InB2N2P (Cm) by rVV10 → density ρ 3.656 g/cc, ⟨dNN⟩ 1.650 angstrom, cell length a 5.487 angstrom, lattice constant b 7.154 angstrom, cell parameter along the c axis 5.110 angstrom, angle β between the conventional lattice vectors a and c 117.8 deg
Pd₂Cd (P6₃/mmc) by PBEsol → density ρ 10.75 g/cc, ⟨dNN⟩ 2.739 angstrom, cell length a 5.191 angstrom, cell parameter along the c axis 17.23 angstrom, average distance from the Pd site to its first coordination shell 2.736 angstrom
SnGe₂Te₃ (P4/mmm) by r²SCAN → density ρ 6.246 g/cc, ⟨dNN⟩ 3.009 angstrom, cell length a 4.331 angstrom, cell parameter along the c axis 18.34 angstrom, mean bond length between the Te site and its 6 nearest neighbours 3.060 angstrom
Rb₅PCl₂ (P4/mmm) by PBE+D3(BJ) → density ρ 2.416 g/cc, ⟨dNN⟩ 3.228 angstrom, cell length a 5.935 angstrom, cell parameter along the c axis 10.33 angstrom, mean bond length between the Cl site and its 5 nearest neighbours 3.166 angstrom
CoAuSn8 (C222) by LDA → density ρ 8.882 g/cc, ⟨dNN⟩ 2.661 angstrom, cell length a 6.345 angstrom, lattice constant b 11.23 angstrom, cell parameter along the c axis 6.328 angstrom, mean bond length between the Co site and its 8 nearest neighbours 2.643 angstrom
GeSc₂S₂Te₂ (R3m) by rev-vdW-DF2 → density ρ 4.347 g/cc, ⟨dNN⟩ 2.623 angstrom, cell length a 3.715 angstrom, cell parameter along the c axis 46.21 angstrom, average distance from the Sc site to its first coordination shell 2.980 angstrom
cubic double perovskite Ba₂ScTaO₆ by PBEsol → density ρ 7.189 g/cc, ⟨dNN⟩ 2.187 angstrom, cell length a 8.199 angstrom, mean bond length between the Sc site and its 6 nearest neighbours 2.104 angstrom [measured: a = 8.226 Å (powder, synchrotron X-ray diffraction)]
Pd2InP (Pmn21) by r²SCAN → density ρ 8.826 g/cc, ⟨dNN⟩ 2.507 angstrom, cell length a 3.433 angstrom, lattice constant b 6.363 angstrom, cell parameter along the c axis 6.177 angstrom, mean bond length between the P site and its 6 nearest neighbours 2.489 angstrom
In3Cu3Sb2 (Pmm2) by LDA → density ρ 7.893 g/cc, ⟨dNN⟩ 2.654 angstrom, cell length a 3.906 angstrom, lattice constant b 5.669 angstrom, cell parameter along the c axis 7.398 angstrom, average distance from the In site to its first coordination shell 3.218 angstrom
La₂NiSi₃ (P6̄m2) by PBEsol → density ρ 5.738 g/cc, ⟨dNN⟩ 2.603 angstrom, cell length a 4.053 angstrom, cell parameter along the c axis 8.557 angstrom, mean bond length between the La site and its 12 nearest neighbours 3.171 angstrom
Al₂B₂N₃Sb (Pmm2) by PBE+D3(BJ) → density ρ 3.644 g/cc, ⟨dNN⟩ 1.719 angstrom, cell length a 3.060 angstrom, lattice constant b 6.457 angstrom, cell parameter along the c axis 5.520 angstrom, mean bond length between the Sb site and its 3 nearest neighbours 2.084 angstrom
Nb2MoN3 (Immm) by PBE → density ρ 8.457 g/cc, ⟨dNN⟩ 2.182 angstrom, cell length a 3.096 angstrom, lattice constant b 4.399 angstrom, cell parameter along the c axis 9.338 angstrom, mean bond length between the Nb site and its 6 nearest neighbours 2.195 angstrom
Al₃NP₂ (P3m1) by PBE → density ρ 2.527 g/cc, ⟨dNN⟩ 2.144 angstrom, cell length a 3.634 angstrom, cell parameter along the c axis 9.012 angstrom, average distance from the Al site to its first coordination shell 2.221 angstrom
InBN₂ (C2/m) by rev-vdW-DF2 → density ρ 5.704 g/cc, ⟨dNN⟩ 1.626 angstrom, cell length a 12.35 angstrom, lattice constant b 2.795 angstrom, cell parameter along the c axis 5.614 angstrom, angle β between the conventional lattice vectors a and c 112.7 deg
iridium(IV) oxide (IrO₂) (P4₂/mnm) by PBEsol → density ρ 11.70 g/cc, ⟨dNN⟩ 1.959 angstrom, cell length a 4.485 angstrom, cell parameter along the c axis 3.165 angstrom, mean bond length between the Ir site and its 6 nearest neighbours 1.982 angstrom [measured: density = 11.7 g/cm³, a = 4.5, c = 3.15 Å (C4 (rutile) type)]
zinc-blende gallium bismide by PBE → density ρ 6.913 g/cc, ⟨dNN⟩ 2.791 angstrom, cell length a 6.445 angstrom, mean bond length between the Bi site and its 4 nearest neighbours 2.791 angstrom
NaCl-type tin(II) selenide by PBEsol → density ρ 6.242 g/cc, ⟨dNN⟩ 2.974 angstrom, cell length a 5.947 angstrom, mean bond length between the Se site and its 6 nearest neighbours 2.974 angstrom [measured: a = 5.99 Å (NaCl type, 298 K); SnSe (Pnma): density = 6.18 g/cm³ (theoretical (fully dense) density)]
ordered Sn₀.₂₅Ge₀.₇₅S (Pm) by rev-vdW-DF2 → density ρ 4.419 g/cc, ⟨dNN⟩ 2.481 angstrom, cell length a 4.305 angstrom, lattice constant b 3.766 angstrom, cell parameter along the c axis 10.77 angstrom, angle β between the conventional lattice vectors a and c 90.18 deg
V₆AsN₂ (P312) by LDA → density ρ 6.413 g/cc, ⟨dNN⟩ 2.013 angstrom, cell length a 5.219 angstrom, cell parameter along the c axis 4.484 angstrom, mean bond length between the As site and its 6 nearest neighbours 2.314 angstrom
NbMn₂ (P6₃/mmc) by PBEsol → density ρ 8.845 g/cc, ⟨dNN⟩ 2.479 angstrom, cell length a 4.752 angstrom, cell parameter along the c axis 7.788 angstrom, mean bond length between the Nb site and its 16 nearest neighbours 2.817 angstrom [measured: a = 4.89, c = 8 Å (C14, powder, second phase present, XRD Rietveld)]
NiVN₂Br₂ (P6̄m2) by rev-vdW-DF2 → density ρ 5.037 g/cc, ⟨dNN⟩ 2.084 angstrom, cell length a 3.252 angstrom, cell parameter along the c axis 10.70 angstrom, mean bond length between the Ni site and its 6 nearest neighbours 2.510 angstrom
HfSnS4 (Pc) by PBE → density ρ 5.526 g/cc, ⟨dNN⟩ 2.566 angstrom, cell length a 6.179 angstrom, lattice constant b 6.525 angstrom, cell parameter along the c axis 6.411 angstrom, angle β between the conventional lattice vectors a and c 98.44 deg
AgIn3 (Immm) by PBEsol → density ρ 7.850 g/cc, ⟨dNN⟩ 2.919 angstrom, cell length a 3.158 angstrom, lattice constant b 4.771 angstrom, cell parameter along the c axis 12.70 angstrom, mean bond length between the Ag site and its 10 nearest neighbours 2.966 angstrom
vacancy-ordered double perovskite rubidium hexachlorotellurate(IV) (Fm3̄m), (001) biaxial strain, ε = -2.4% by PBE → density ρ 2.977 g/cc, ⟨dNN⟩ 2.801 angstrom, distance from tellurium to the closest atom in its first coordination shell 2.556 angstrom, distance from Te to its farthest first-shell neighbor 2.572 angstrom, perpendicular strain ε⊥ along the (001) normal 2.160 % [measured: unstrained Rb2TeCl6 (K2PtCl6 type, Fm-3m): density = 3.16 g/cm³ (298 K, under carbon tetrachloride, pycnometry)]
ordered In₀.₇₅Ga₀.₂₅P (Cmmm) by PBEsol → density ρ 5.761 g/cc, ⟨dNN⟩ 2.644 angstrom, cell length a 7.617 angstrom, lattice constant b 10.75 angstrom, cell parameter along the c axis 3.788 angstrom, mean bond length between the P site and its 6 nearest neighbours 2.688 angstrom
cubic gallium(III) antimonide by PBEsol → density ρ 5.564 g/cc, ⟨dNN⟩ 2.648 angstrom, cell length a 6.114 angstrom, mean bond length between the Sb site and its 4 nearest neighbours 2.648 angstrom [measured: density = 5.619 g/cm³ (sphalerite), a = 6.1 Å (cubic)]
Mg₂TlGa (F4̄3m) by r²SCAN → density ρ 5.934 g/cc, ⟨dNN⟩ 3.084 angstrom, cell length a 7.122 angstrom, mean bond length between the Ga site and its 8 nearest neighbours 3.084 angstrom
LiInIr4O8 (F-43m), -2% biaxial strain in the (001) plane by PBE → density ρ 9.743 g/cc, ⟨dNN⟩ 2.090 angstrom, distance from lithium to the closest atom in its first coordination shell 2.150 angstrom, distance from Li to its farthest first-shell neighbor 2.150 angstrom, perpendicular strain ε⊥ along the (001) normal 2.405 %
FeCo2Pt2 (I4/mmm) by PBE → density ρ 14.28 g/cc, ⟨dNN⟩ 2.512 angstrom, cell length a 2.806 angstrom, cell parameter along the c axis 16.66 angstrom, mean bond length between the Pt site and its 12 nearest neighbours 2.766 angstrom
IrCo₂PdSi₈ (P4/mmm) by PBE → density ρ 6.195 g/cc, ⟨dNN⟩ 2.355 angstrom, cell length a 3.847 angstrom, cell parameter along the c axis 11.61 angstrom, mean bond length between the Ir site and its 8 nearest neighbours 2.469 angstrom
β-MgPd₃ by PBE → density ρ 9.130 g/cc, ⟨dNN⟩ 2.806 angstrom, cell length a 3.968 angstrom, mean bond length between the Mg site and its 12 nearest neighbours 2.806 angstrom
InGa2AlTe4 (P3m1) by PBE+D3(BJ) → density ρ 5.265 g/cc, ⟨dNN⟩ 2.635 angstrom, cell length a 4.122 angstrom, cell parameter along the c axis 33.94 angstrom, mean bond length between the Te site and its 3 nearest neighbours 2.723 angstrom